Simulation summary

Compound & Space group & System & Method & Computed band gap [eV] & measured \\
\hline
Zn$_2$STe & P3m1, #156 & -3% equibiaxial strain in (0001), other strain components zero & GGA-PBE & 0.27 & unstrained ZnS0.5Te0.5 (alloy): band gap = 2.36 eV \\
RbYS$_2$ & R-3m, #166 & - & r2SCAN meta-GGA & 2.67 & RbYS2 (R-3m): band gap = 4.04 eV (doped, band edge in photoluminescence excitation) \\